Simulation summary

r2SCAN meta-GGA predicts that ScNiGa (P-62m) (+1.5% uniaxial strain along [1-100]) has an a-axis lattice constant of 6.864 Å, a cell parameter along the c axis of 3.449 Å, a theoretical density of 6.196 g cm⁻³, a mean distance to the closest neighbouring atom of 2.557 Å, a minimum first-shell distance around Ga of 2.452 Å and a maximum first-shell bond length around gallium of 3.081 Å.

HSE06 hybrid DFT predicts that a sheet of GaB3N2P2 (+2% uniaxial strain in its plane, at right angles to a shortest lattice vector) has an a-axis lattice constant of 3.047 Å, a b-axis lattice constant of 5.354 Å, a mean distance to the closest neighbouring atom of 1.618 Å, a thickness excluding van der Waals radii of 3.327 Å, a minimum first-shell distance around N of 1.377 Å and a maximum first-shell bond length around nitrogen of 1.430 Å.

r2SCAN meta-GGA gives trigonal NbTi$_2$SiC$_4$ (P3m1) an a-axis lattice constant of 3.274 Å, a cell parameter along the c axis of 10.91 Å, a theoretical density of 4.340 g cm⁻³ and a mean distance to the closest neighbouring atom of 1.990 Å.

r²SCAN+D3(BJ) predicts that C12H12N2Te2 (P-1) (at 4 GPa) has an a-axis lattice constant of 6.364 Å, a b-axis lattice constant of 6.899 Å, a cell parameter along the c axis of 7.263 Å, a theoretical density of 2.786 g cm⁻³, a mean distance to the closest neighbouring atom of 1.213 Å and a minimum first-shell distance around N of 1.333 Å.

r2SCAN meta-GGA predicts that Au7Ag2In2 (C2/m) (+1% uniaxial strain along [001]) (remark: doubtful) has an a-axis lattice constant of 9.045 Å, a b-axis lattice constant of 9.825 Å, a cell parameter along the c axis of 5.399 Å, a minimum first-shell distance around Au of 2.742 Å and a maximum first-shell bond length around gold of 3.402 Å.

rev-vdW-DF2 predicts that trigonal HfTiVTe$_6$ (P3m1) has an a-axis lattice constant of 3.789 Å, a cell parameter along the c axis of 19.56 Å, a theoretical density of 7.122 g cm⁻³ and a mean distance to the closest neighbouring atom of 2.787 Å.

r2SCAN meta-GGA predicts that rhombohedral Ga$_4$BN$_2$P$_3$ (R3m) has an a-axis lattice constant of 3.531 Å, a cell parameter along the c axis of 43.09 Å, a theoretical density of 4.396 g cm⁻³ and a mean distance to the closest neighbouring atom of 2.046 Å.

HSE06 hybrid DFT predicts that rock-salt CdS (Fm-3m) has an a-axis lattice constant of 5.459 Å, a theoretical density of 5.899 g cm⁻³, a mean distance to the closest neighbouring atom of 2.729 Å, a minimum first-shell distance around Cd of 2.729 Å and a maximum first-shell bond length around cadmium of 2.729 Å. As measured, it has a = 5.464 Å (powder). As measured, CdS (phase not stated) has a density of 4.82 g/cm³ (single crystal, hexagonal, class 6mm).

HSE06 hybrid DFT predicts that orthorhombic HZO (Cmmm) has an a-axis lattice constant of 6.830 Å, a b-axis lattice constant of 6.846 Å, a cell parameter along the c axis of 3.226 Å, a theoretical density of 7.346 g cm⁻³, a mean distance to the closest neighbouring atom of 2.083 Å and a minimum first-shell distance around O of 2.078 Å.

r2SCAN meta-GGA gives Sc4In2GaN7 (I4mm) (+2.4% uniaxial strain along [001]) an a-axis lattice constant of 3.188 Å, a cell parameter along the c axis of 32.32 Å, a theoretical density of 5.838 g cm⁻³, a mean distance to the closest neighbouring atom of 2.217 Å, a minimum first-shell distance around Ga of 2.149 Å and a maximum first-shell bond length around gallium of 2.254 Å.

r2SCAN meta-GGA gives tetragonal calcium stannate (P4/mbm) an a-axis lattice constant of 5.568 Å, a cell parameter along the c axis of 4.073 Å, a theoretical density of 5.440 g cm⁻³ and a mean distance to the closest neighbouring atom of 2.128 Å. In the lab, CaSnO3 (perovskite type, Pnma) shows a density of 5.572 g/cm³ (X-ray cell volume).

r²SCAN+D3(BJ) gives 1T-silicon ditelluride (+1.2% uniaxial strain along [1-100]) an a-axis lattice constant of 3.807 Å, a cell parameter along the c axis of 6.722 Å, a theoretical density of 5.630 g cm⁻³, a mean distance to the closest neighbouring atom of 2.708 Å, a minimum first-shell distance around Si of 2.708 Å and a maximum first-shell bond length around silicon of 2.721 Å. Experimentally, unstrained SiTe2 (phase not stated) has a density of 4.39 g/cm³.

r2SCAN meta-GGA gives Mg2Cd3AgCu2 (C222) an a-axis lattice constant of 5.833 Å, a b-axis lattice constant of 8.182 Å, a cell parameter along the c axis of 5.813 Å, a theoretical density of 7.432 g cm⁻³ and a mean distance to the closest neighbouring atom of 2.862 Å.

r2SCAN meta-GGA predicts that V5B6 (Cmmm) has an a-axis lattice constant of 2.967 Å, a b-axis lattice constant of 21.15 Å, a cell parameter along the c axis of 3.034 Å, a theoretical density of 5.576 g cm⁻³ and a mean distance to the closest neighbouring atom of 1.974 Å. Measurements on V5B6 (Cmmm) find a = 2.974 Å (quoted experiment, on the paper's own axes).

DFT (PBEsol) predicts that tetragonal Ba$_2$CoPtN (P4/mmm) has an a-axis lattice constant of 5.598 Å, a cell parameter along the c axis of 3.482 Å, a theoretical density of 8.257 g cm⁻³, a mean distance to the closest neighbouring atom of 2.475 Å, a minimum first-shell distance around Co of 1.741 Å and a maximum first-shell bond length around cobalt of 1.741 Å.

HSE06+D3 gives orthorhombic carbon ditelluride (Pbcn) (-0.8% biaxial strain in the (001) plane) an a-axis lattice constant of 6.575 Å, a b-axis lattice constant of 8.502 Å, a cell parameter along the c axis of 8.219 Å, a theoretical density of 3.863 g cm⁻³, a mean distance to the closest neighbouring atom of 1.895 Å and a minimum first-shell distance around C of 1.895 Å.